formula, symmetry, method, remark, ω_max(Γ) [1/cm], lab value
AlTaO4, No. 65, r2SCAN, without LO-TO splitting, 860, -
Zr(SCN)2Cl2, No. 2, r²SCAN+D4, without LO-TO splitting, 2097, -
KNa2(IO3)3, No. 158, r2SCAN, without LO-TO splitting, 796, -
ordered In0.5Ga0.5S, No. 2, r²SCAN+rVV10, without LO-TO splitting, 338, -
CaCl2, No. 205, r2SCAN, without LO-TO splitting, 238, -
α-TeO2, No. 92, r²SCAN+D4, without LO-TO splitting, 779, "highest zone-centre phonon = 786 cm⁻¹ (at 85 K, by Raman scattering, on a single crystal)"
LiAgF4, No. 140, r2SCAN, without LO-TO splitting, 571, -
Na6CdTe4, No. 186, r²SCAN+rVV10, without LO-TO splitting, 207, -
Sr2ScAsO6, No. 148, PBEsol, without LO-TO splitting, 791, -
Y2HfO5, No. 63, HSE06, without LO-TO splitting, 719, -
Ca2SnO4, No. 55, HSE06, without LO-TO splitting, 634, -
hexagonal BaCl2, -, r2SCAN, without LO-TO splitting, 220, -
pyrochlore Pb2Ta2O7, Fd-3m, HSE06, without LO-TO splitting, 857, -
M-Nb2O5, -, r2SCAN, without LO-TO splitting, 1017, "Nb2O5 (H, P2/m): highest zone-centre phonon = 995 cm⁻¹ (298 K)"
KAgSe, No. 129, r²SCAN+rVV10, without LO-TO splitting, 153, -
ordered CuAs1.5P0.5, No. 2, r2SCAN, without LO-TO splitting, 448, -
TlAlF4, No. 140, r2SCAN, without LO-TO splitting, 656, -
TlBi(IO3)4, No. 9, r²SCAN+rVV10, without LO-TO splitting, 808, -
CsIn(CO3)2, No. 148, HSE06, without LO-TO splitting, 1452, -
monoclinic ScOF, No. 14, HSE06, without LO-TO splitting, 682, -
MgGaCl3, No. 161, r²SCAN+rVV10, without LO-TO splitting, 295, -
NaAlS2, No. 122, r²SCAN+rVV10, without LO-TO splitting, 458, -
Ba2TiO4, No. 42, r2SCAN, without LO-TO splitting, 533, -
Cd2SbP2I, No. 15, r²SCAN+rVV10, without LO-TO splitting, 458, -